M08-HX run on MgO in P3m1, on the lattice of ZnO finished: calculated smallest direct gap = 8.161 eV [expt.: unstrained MgO (Fm-3m): band gap 7.8 eV]
MACE-MPA-0 (machine-learned potential) run on BaSbO3 in C2/m finished: volume = 16.0 Å³/atom
r2SCAN+D4 run on trigonal BaSrAl2Ga2O8 in P-3 finished: formation energy = -2.92 eV/atom
SevenNet-l3i5 (machine-learned potential) run on rhombohedral ordered Mg0.8Zn0.2Se in R3m, constrained to the Mg4ZnS5 lattice finished: lowest optical phonon at the zone centre (negative if imaginary) = 18.12 cm⁻¹